Benchmark for half-Heusler GdNiBi

Lattice constant a: calculated: DFT-PBEsol 6.427 Å | expt.: 6.433 Å (polycrystal, powder X-ray diffraction)